Zr2TaSe6, neutral Ta vacancy in a sheet, 36-atom cell, from the pure elements by LDA (remark: doubtful: it includes the strain energy of another functional's geometry) => energy of formation 3.4 eV
MgYAlGe2 (space group P3m1, no. 156), copper substitutional on germanium (next to 1 Al, 3 Mg and 3 Y), 1 out of 12 by WC => electronic density of states near the Fermi level (within about 0.4 eV) 0.273 states/eV per atom
Mo8C3P (space group P422, no. 89) by PBEsol => formation energy from the elements 0.0 eV atom⁻¹
MgY2Sc(110) (space group P4mm, no. 99), 7.4 Å thick film by r2SCAN+D3(BJ)-ATM => surface energy 1.2 J m⁻²
Cd8SeSTe6 (space group Pm) by rev-vdW-DF2 (remark: doubtful: it includes the strain energy of another functional's geometry) => formation energy referenced to the R3m phases of Cd4STe3 and Cd4SeTe3 -0.481 meV atom⁻¹
Mg2SiO4 (space group P-3m1, no. 164), tin substitutional on silicon, 1 out of 6 by DD-r2SCANH => computed widest band gap in the vicinity of the Fermi level 7.850 eV, computed HOMO-LUMO gap 7.850 eV; vs experiment: undoped Mg2SiO4 (forsterite, Pnma): band gap = 8.8 eV (298 K, approximate value)
HfZr3MoC5 (space group R3m, no. 160), boron substitutional on carbon (site 3 of 5), 1 out of 15 by HSE06 => electronic density of states near the Fermi level (within about 0.4 eV) 0.182 states/eV per atom
Sc2Te3(11-20) (space group R-3, no. 148), 14.1 Å thick film by HSEsol => ionization potential 6.0 eV
MoGaO3 (space group C2/c, no. 15) by HSE06 (remark: not the ground state) => computed band gap 1.8 eV
MgYAu4Zn2, (11-20) film, about 9 Å thick, with Cu for the outermost Au by PBEsol => WF 3.7 eV
NiAs-type TiS, bismuth substitutional on titanium, 1 out of 18 by r2SCAN+SOC => electronic density of states near the Fermi level (within about 0.4 eV) 0.665 states/eV per atom
Co4NiAl5(110) (space group P4/mmm, no. 123), 8.0 Å thick film by r2SCAN => surface energy 2.3 J m⁻²
langasite-type Ba3Ga3Si2TaO14 by HSE06 => length of lattice vector a 8.553 angstrom, c-axis lattice parameter 5.192 angstrom; vs experiment: a = 8.515, c = 5.192 Å (298 K, diffraction)
Hf3GaO (space group Cmcm, no. 63) by HSE06 => electronic density of states near the Fermi level (within about 0.4 eV) 0.385 states/eV per atom
Mo2Ir3B5 (space group Imm2, no. 44) by rev-vdW-DF2 => electronic density of states near the Fermi level (within about 0.4 eV) 0.358 states/eV per atom
LuIrAl(10-10) (space group P-62m, no. 189), 12.0 Å thick film by PBEsol => surface energy 1.8 J m⁻²
BaVNiAs2(100) (space group I-4m2, no. 119), 4.0 Å thick film by PBEsol => surface energy 1.1 J m⁻²
LiO(110) (space group Pnma, no. 62), 7.9 Å thick film by MACE-MPA-0 (machine-learned potential) => surface energy 0.8 J m⁻²
Mg3Pt12Ag (space group P4/mmm), neutral Pt vacancy (site 2 of 5), 32-atom cell, from the pure elements by r2SCAN+SOC (remark: doubtful: it includes the strain energy of another functional's geometry) => energy of formation 1.2 eV
LuVO4 (space group P2/c) by PBEsol => length of lattice vector a 4.852 angstrom, b-axis length 5.273 angstrom, c-axis lattice parameter 5.102 angstrom, volumetric mass density 7.431 g/cc, ⟨dNN⟩ 1.844 angstrom, lattice parameter β (conventional cell) 96.95 °; vs experiment: LuVO4 (zircon type, I41/amd): density = 6.23 g/cm³
InGaZnO4 (space group R3m, no. 160), cadmium substitutional on indium, 1 out of 4 by HSE06 (remark: doubtful: it includes the strain energy of another functional's geometry) => ΔE_sub 3.7 eV
Ni3Al8 (space group C2/m, no. 12), gold substitutional on nickel (next to 12 Al), 1 out of 9 by PBEsol => ΔE_sub 0.6 eV
Zn8S5Se3 (space group Pmm2), Ga substituting for Zn (site 4 of 5), 1 in 16 by r2SCAN => length of lattice vector a 3.912 angstrom, b-axis length 15.61 angstrom, c-axis lattice parameter 5.507 angstrom, mean dopant–neighbour distance over the 4 closest atoms 2.466 angstrom, volume change per atom 1.507 %
ZrRhCuIn(110) (space group F-43m, no. 216), 4.5 Å thick film by r2SCAN => surface energy 1.5 J m⁻²